At the r2SCAN+rVV10 level, LiBi$_2$Te$_4$ (space group R$\bar{3}$m) shows an energy of exfoliation of 23.3 meV Å⁻² and an E$_{exf}$ (no vdW term) of 7.7 meV Å⁻².
At the DFT-r2SCAN level, ordered Cs$_{0.5}$Na$_{0.5}$Sr$_3$Nb$_8$O$_{16}$ (space group Pm) shows a degree of elongation of the equilibrium particle shape of 1.02, a flatness of the crystal's equilibrium form of 4.2, a Wulff area fraction of the main facet family of 69 %, an area-weighted mean surface energy from the Wulff construction of 0.69 J m-2, a formation energy of a 5-nanometer particle of -2.690 eV/atom and a particle sphericity from the Wulff construction of 0.64.
According to r2SCAN+rVV10, a Lu$_2$HfSnS$_6$(111) slab (space group Fdd2) has an E$_{surf}$ of 0.62 J m-2.
According to DFT-r2SCAN, Ba$_4$LaO$_5$ (space group I4) has an atomic volume of 20.3 Å³/atom.
According to r2SCAN+rVV10, Pb$_2$Sb$_3$O$_9$Br (space group P$\bar{3}$) has a shear modulus of 19 GPa and a Young modulus of 51 GPa.
According to DFT-r2SCAN, an ordered In$_{0.75}$Al$_{0.25}$As(11$\bar{2}$0) slab (space group R3m) has an E$_{surf}$ of 0.60 J m-2.
At the DFT-r2SCAN level, the (111) surface of Pt3Al (space group Pm-3m) (remark: on (111), O next to Al, H to Pt) shows a r2SCAN activation energy for dissociation of adsorbed H$_2$O of 0.45 eV and a H$_2$O dissociation TS energy (r2SCAN) of -0.12 eV.
According to DFT-r2SCAN, the (111) surface of AgCu2VTe4 (space group P-42m) (remark: may be polar) has an E$_{surf}$ of 0.48 J m-2.
At the DFT-r2SCAN level, antiperovskite Li$_3$SeF shows an atomic volume of 12.4 Å³/atom.
According to DFT-r2SCAN, a Sc$_4$ZrN$_4$(133) slab (space group C2/m) has an E$_{surf}$ of 1.43 J m-2.
At the an estimate of Ce³⁺'s light (PBEsol ΔSCF and a learned potential's force constants, scaled to measurement) level, NaY$_2$Al$_3$Hf$_2$O$_{12}$ (space group I4$_1$/acd) shows an est. Ce(III) 5d-to-4f transition energy in emission of 2.89 eV.
At the r2SCAN+rVV10 level, Hg$_3$Ge$_{23}$ (space group Pm$\bar{3}$n) shows a shear modulus of 47 GPa and a Young modulus of 115 GPa.
According to DFT-r2SCAN, Re$_2$C (space group P6$_3$/mmc) has a net magnetization of 0.00 μ_B/atom.
According to DFT-HSE06, SmTaON$_2$ (space group P2$_1$2$_1$2$_1$) (remark: 4f levels left out) has a calculated smallest direct band-gap energy E$_g$,dir of 2.42 eV.
According to DFT-r2SCAN, TlScSe$_2$ (space group R$\bar{3}$m) has a high-frequency dielectric constant ε$_∞$ (r2SCAN) of 8.93.
According to r2SCAN+rVV10, Mo$_2$N$_3$ (space group P6$_3$/mmc) has a ρ$_{calc}$ of 8.05 g cm⁻³, an energy relative to the most stable decomposition products of 99 meV atom⁻¹, an atomisation energy per atom of 5.75 eV/atom and a density of states at the Fermi energy of 0.28 per eV per atom.